hcp Ag by PBE+D3(BJ) → mean atomic volume 17 Å^3/atom [experiment: volume 17.81 Å³/atom (diffraction)]
TiNiSi2 (P4/mmm), -3% biaxial strain in the (001) plane by LDA → mean atomic volume 12 Å^3/atom